CsAuCl3 (P-421c); r²SCAN+rVV10; volume 34.2 Å³/atom [measured: CsAuCl3 (Fm-3m): volume 28.61 Å³/atom (diffraction)]
CrSi2P2Br2 (Cm); r2SCAN; magnetic moment per atom 0.00 μ_B/atom
K2Ge2O5 (P1); r2SCAN; formation energy from the elements -1.84 eV per atom
Na3LaAl2P4 (Cm); r2SCAN; formation energy from the elements -0.85 eV per atom
Cs2ZrF6 (P63mc); HSE06; calculated band gap 9.30 eV
GeNCl (Pca21); r2SCAN; r2SCAN-calculated ε_inf 3.32
(11-20)-oriented delafossite CuCoO2 surface, against: water; r2SCAN; ionization potential (semilocal DFT) 5.06 eV; electron affinity χ from a semilocal functional 4.01 eV
Mo2CrSi6 (I4/mmm); r2SCAN; formation energy from the elements -0.39 eV per atom
BaNi2S2 (I4/mmm); PBE; formation energy from the elements -0.89 eV per atom
KBaPt3Au (R3m); r2SCAN; ρ_calc 12.60 g/cm³; cohesive energy of the solid 4.49 eV per atom; N(EF) 0.32 per eV per atom
BaYCo2O5 (P4/mmm); r²SCAN+U; formation energy from the elements -2.38 eV per atom [measured: formation enthalpy -2044 kJ/mol (with 5.018 oxygen atoms per formula unit, at 298 K, by solution calorimetry)]
Sr3Mn2As2F4 (R-3m); r2SCAN; largest local moment 4.05 μ_B; μ0M 0.00 T; lowest energy among non-FM spin configurations, referenced to FM -321.9 meV per magnetic atom
Th2Mn12P7 (P-6); r2SCAN; ρ_calc 7.29 g/cm³; cohesive energy of the solid 4.25 eV per atom; N(EF) 0.44 per eV per atom
GdU2O5F (P-3m1); r2SCAN; formation energy from the elements -3.81 eV per atom
Mn2CoH5O (I4mm); r²SCAN+rVV10; magnetic moment per atom 0.00 μ_B/atom
Ba2FeTaO6 (P4/mmm); r²SCAN+U; formation energy from the elements -2.96 eV per atom